First-principles data

MoSe2 (molybdenum diselenide), two-dimensional crystal by SevenNet-l3i5 (machine-learned potential) -> lowest zone-center optical phonon frequency (negative if imaginary) 131.0 cm⁻¹
GeC (P3m1), -4.5% biaxial strain in the (0001) plane, other dimensions held by DFT (PBEsol) -> static dielectric constant κ 10.4
niobium tantalum silicide (NbTa2Si6) (C222) by rev-vdW-DF2 -> mean density of states in a window of roughly ±0.2 eV centred on EF 0.372 states/eV per atom
MgCd2Te3 (P3m1), -1% biaxial strain in the (0001) plane by DFT (PBEsol) (remark: doubtful) -> static dielectric constant κ 10.3
zinc-blende CdTe (F-43m) by PBE+D3(BJ) (remark: without LO-TO splitting) -> top zone-centre optical mode 147 cm⁻¹; vs experimental value: highest zone-centre phonon 141 cm⁻¹ (Raman scattering)
TaSi3C4 (P3m1) by GFN1-xTB (tight binding) (remark: without LO-TO splitting) -> top zone-centre optical mode 785 cm⁻¹
Y5Si3C (P63/mcm), +1.2% uniaxial strain along [1-100] by MACE-MPA-0 (machine-learned potential) -> V/N 22.1 Å³/atom
magnesium zinc oxide (Mg2Zn3O5) (I-4m2) by rigid-ion Morse (force field) -> shear modulus (VRH average) 34.57 GPa, Young's modulus (Voigt–Reuss–Hill average) 95.75 GPa, C11 207.5 GPa, C12 78.75 GPa, C13 129.8 GPa, C33 156.3 GPa
barium bismuth telluride (BaBi2Te4), two-dimensional crystal by PBE0@PBE -> VBM depth below vacuum 6.40 eV
SrBi2O6 (P-31m), +1.5% uniaxial strain along [0001] by DFT (PBEsol) -> strain-induced change in total energy 0.512 meV per atom, uniaxial normal stress (compression negative) 0.941 GPa
SnGe5Si2 (P3m1), -1.5% uniaxial strain along [0001] by GFN1-xTB (tight binding) -> mean density of states in a window of roughly ±0.2 eV centred on EF 0.105 states/eV per atom, strain-induced change in total energy 1.961 meV per atom, uniaxial normal stress (compression negative) -1.676 GPa
Eu6Pd7Al16 (Fm-3m) by PBE+U -> E_form -0.60 eV atom⁻¹